Computed values

Crystal; Space group; Case; Theory; Result; measured
Ca2BiCl; R-3m, #166; -; optB88-vdW; lowest optical phonon at the zone centre (negative if imaginary) 44.55 cm⁻¹; -
Na2PbGeSe4; Cm, #8; (010) biaxial strain, ε = +2.25%; HSE06; computed smallest direct gap 2.262 eV; -
Mo4ZnSiC2; P-6m2; -; HSE06; computed band gap 0.0 eV; -
FrLaS2; P6_3/mmc, #194; -; GGA-PBEsol; "elastic constant C13 24.79 GPa; elastic constant C33 68.70 GPa; elastic constant C44 19.21 GPa; Poisson's ratio (Hill average) 0.281; longitudinal speed of sound in a polycrystal 3.508 km/s; transverse speed of sound in a polycrystal 1.936 km/s"; -
Hg2SbPO4I2; Pm, #6; -; HSE06+D3; "density 6.471 g/cm³; mean distance to the nearest neighbour 2.016 Å; lattice constant a 7.203 Å; lattice constant b 4.134 Å; lattice constant c 7.513 Å; β of the conventional cell 89.73 °"; -
CsKCaBrI3; Imm2, #44; -; TPSS; computed smallest direct gap 4.224 eV; -
ZrTi2AlB; P4/mmm, #123; -; r²SCAN; "density 4.429 g/cm³; mean distance to the nearest neighbour 2.354 Å; lattice constant a 4.302 Å; lattice constant c 4.553 Å; mean distance from the Zr site to its 2 nearest neighbours 2.277 Å"; -
Li2SnO3 (lithium stannate); Cmmm, #65; -; GGA-PBEsol; computed band gap 2.3 eV; -
Cu2Co2PtNi; P4/mmm, #123; -; GGA-PBEsol; "density of states within about 0.2 eV of the Fermi level 1.117 states/eV per atom; spin polarisation near the Fermi level -67.88 %; largest spin moment on one atom 1.716 μB"; -
Au2TlBiCl6; R-3; -; GGA-PBEsol; "mean electronic relative permittivity 4.652; long-wavelength refractive index (mean over directions) 2.157"; -
Pb2Sb2O7 (lead antimonate); Imma, #74; -; TM; energy of formation -1.5 eV per atom; -
PdSb2 (palladium diantimonide); Fm-3m, #225; -; HSEsol; computed band gap 0.0 eV; PdSb2 (Pa-3): band gap 0 eV (a metal, no gap)
K2LaYO4; P2/m, #10; -; SevenNet-0 (machine-learned potential); energy of formation -2.7 eV per atom; -
BSi2As; I-42d; -; GW (G₀W₀@HSE06); computed band gap 0.8 eV; -
β-GaSe; P63/mmc; at 1 GPa; PBEsol+D3(BJ); volume 23 Å³ per atom; GaSe (P63/mmc) at ambient pressure: volume 24.13 Å³/atom (diffraction)
Hf5TiIn2; C222, #21; -; GGA-PBEsol; "shear modulus (Hill average) 61.94 GPa; Young's modulus (Hill average) 157.0 GPa; highest zone-centre vibration of the computed cell 212.0 cm⁻¹; energy of mixing from Ti3In and Hf3In in the I4/mmm structure 15.64 meV/atom; Poisson's ratio (Hill average) 0.268; longitudinal speed of sound in a polycrystal 4.063 km/s"; -